Simulation summary

compound  space group  case  expt.  functional  remark  result
vacancy-ordered double perovskite Rb2SeBr6  -  -  -  DFT-r2SCAN  -  formation energy -1.17 eV per atom
rock-salt NaF  Fm-3m  -  band gap 11.5 eV  GW (G0W0@LDA)  -  calculated smallest direct gap 10.77 eV
cubic cadmium selenide  F-43m  -  CdSe (F-43m): Young's modulus 53 GPa (film, on GaSb (211)B substrate, nanoindentation); CdSe (P63mc): shear modulus 15.29 GPa (polycrystal, 295 K, from pulse-echo speeds of sound)  DFT-PBEsol  -  shear modulus (Hill average) 15.35 GPa; Young's modulus (Hill average) 41.93 GPa; elastic constant C11 63.64 GPa; elastic constant C12 46.32 GPa; elastic constant C44 22.50 GPa
hexagonal MnB2 (manganese diboride)  P6/mmm  -  saturation moment per atom 0.0833 μB (AlB2 type, bulk magnetic measurements)  DFT-PBE  not the ground state  net magnetic moment 0.60 μB per atom
MgZnTe2  P3m1  -  -  PET-OMAD-S (machine-learned potential)  -  lowest optical phonon at the zone centre (negative if imaginary) 36.70 cm⁻¹
monoclinic RuCo4Ni2  Cm  +1.6% biaxial strain in the (010) plane  -  DFT-r2SCAN  -  calculated band gap 0.00 eV
tetragonal PbZn4Se5  I4/mmm  at 4 GPa  -  DFT-PBEsol  -  lattice constant a 3.844 Å; lattice constant c 26.49 Å; density 7.327 g/cm³; mean distance to the nearest neighbour 2.561 Å; shortest distance from Se to its first shell of neighbours 2.513 Å; longest distance from Se to its first shell of neighbours 2.855 Å
rhombohedral CuGaCr2Se6  R3  +0.5% uniaxial strain along [0001]  -  DFT-PBEsol  -  density of states within about 0.2 eV of the Fermi level 0.340 states/eV per atom; spin polarisation near the Fermi level 54.53 %; largest spin moment on one atom 2.531 μB; energy relative to the unstrained cell 0.042 meV/atom; uniaxial stress, positive in tension 0.191 GPa
Ti3Zn  Pmm2  -  -  PET-OMat-S (machine-learned potential)  -  volume 16.5 Å³ per atom
wurtzite indium(III) antimonide  P63mc  +1% biaxial strain in the (0001) plane  unstrained InSb (sphalerite, F-43m): band gap 0.18 eV (at Γ)  AM05  -  calculated band gap 0.00 eV
tetragonal NaAgHgTe2  P-4m2  -  -  AM05  -  formation energy -0.27 eV per atom
monoclinic Mg2GeSnO6  Cc  -  -  r²SCAN+D3(BJ)  -  hole mass (harmonic mean over directions) 4.409 m_e
hexagonal Na2AgSn  P63/mmc  +1.5% uniaxial strain along [0001]  -  DFT-PBE  -  density of states within about 0.2 eV of the Fermi level 0.545 states/eV per atom; energy relative to the unstrained cell 0.308 meV/atom; uniaxial stress, positive in tension 0.369 GPa
anatase titania  I41/amd  -  smallest direct gap 3.5 eV (anatase)  DFT-HSE06  -  calculated smallest direct gap 3.990 eV
rhombohedral Ca2N (dicalcium nitride)  R-3m  -  a = 3.624, c = 19.1 Å (powder diffraction)  DFT-PBEsol  -  density 2.247 g/cm³; mean distance to the nearest neighbour 2.401 Å; lattice constant a 3.557 Å; lattice constant c 19.05 Å; mean distance from the Ca site to its 3 nearest neighbours 2.401 Å
L12 NaPb3  -  -  -  DFT-PBEsol  -  shear modulus (Hill average) 13.35 GPa; Young's modulus (Hill average) 35.91 GPa; elastic constant C11 50.69 GPa; elastic constant C12 32.72 GPa; elastic constant C44 17.40 GPa; Drude plasma energy (mean over directions) 7.316 eV
half-Heusler ZrPdSn  -  -1.5% biaxial strain in the (111) plane  -  DFT-PBE  -  energy relative to the unstrained cell 6.969 meV/atom; mean in-plane stress, positive in tension -3.488 GPa
ScInS3  -  sheet  -  MACE-MPA-0 (machine-learned potential)  without LO-TO splitting  highest zone-center phonon frequency 410 cm⁻¹
orthorhombic HfTiSi4  Amm2  +1.2% shear strain between [010] and [100]  -  DFT-PBE  -  calculated band gap 0.00 eV
trigonal In2AlAs3  P3m1  -  -  B3LYP  -  calculated band gap 1.45 eV
orthorhombic WMoSiN  Pmm2  +3% uniaxial strain along [010]  -  DFT-PBE  -  volume 13.1 Å³ per atom
monoclinic Hf4PtSi3  Pm  +1.5% biaxial strain in the (001) plane  -  DFT-PBE  -  volume 18.2 Å³ per atom
orthorhombic Na3VAs2  Ibam  -  -  DFT-PBE  -  net magnetic moment 0.00 μB per atom
tetragonal Sn2CTe2  I4/mmm  -  -  DFT (LDA)  -  density of states within about 0.2 eV of the Fermi level 0.385 states/eV per atom